Calculated properties

Y2NBr3 in Ibam, at 1.5 GPa
functional: GGA-PBEsol
theoretical electronic band gap: 2.8 eV

monoclinic Si11Sn in Cm, pressure: 2 GPa
functional: HSE
remark: doubtful: the step to a band edge, which was taken from another method's bands, may not hold here
theoretical electronic band gap: 0.6 eV

tetragonal CaCuS2 in P4/mmm
functional: WC
theoretical electronic band gap: 0.0 eV

tetragonal Al4CuRu in P4/mmm
functional: rSCAN
theoretical electronic band gap: 0.0 eV

orthorhombic ordered Cd0.25Zn0.75Se in Amm2
functional: GGA-PBEsol
theoretical electronic band gap: 0.9 eV
measured: Cd0.25Zn0.75Se (alloy, F-43m): band gap 2.46 eV (film, 15 K, photoluminescence)

hexagonal gallium(II) sulfide in P6_3/mmc, initialized in the wurtzite phase
functional: PBE+D3(BJ)
theoretical electronic band gap: 0.0 eV
measured: GaS (β): band gap 2.5 eV (indirect)

orthorhombic yttrium oxide in Pbcn
functional: HSE06+D3(BJ)-ATM
theoretical electronic band gap: 6.0 eV
measured: Y2O3 (cubic, Ia-3): band gap 5.6 eV

rhombohedral ordered CdS0.2Se0.4Te0.4 in R3m, -0.5% [0001] uniaxial strain
functional: GGA-PBE
remark: doubtful: the gap is so narrow that the bands may be crossed or inverted
theoretical electronic band gap: 0.1 eV

trigonal HfN2Ru in P-3m1
functional: GGA-PBE
theoretical electronic band gap: 0.0 eV

trigonal Al2As5Ga4P in P3m1
functional: PBE0
theoretical electronic band gap: 2.3 eV

rhombohedral Br3Cs2I3Te in R3m
functional: HSE06@PBE
theoretical electronic band gap: 2.2 eV

orthorhombic zinc metasilicate in Ibam, (100) biaxial strain, ε = -1%
functional: GGA-PBE
theoretical electronic band gap: 3.6 eV

Mo3WS5Se3 in P3m1, +0.8% biaxial strain in the (0001) plane
functional: PBE+D3(BJ)
theoretical electronic band gap: 0.6 eV

MgCuAl4O8 in F-43m, -1% uniaxial strain along [001]
functional: GGA-PBEsol
theoretical electronic band gap: 0.0 eV

rhombohedral tungsten disulfide
functional: DFT-LDA
theoretical electronic band gap: 0.8 eV
measured: optical gap 2.07 eV (3R)

trigonal Al2N3Sc in P3m1, +4.5% axial strain along [1-100] at fixed cross-section
functional: HSE03
theoretical electronic band gap: 4.1 eV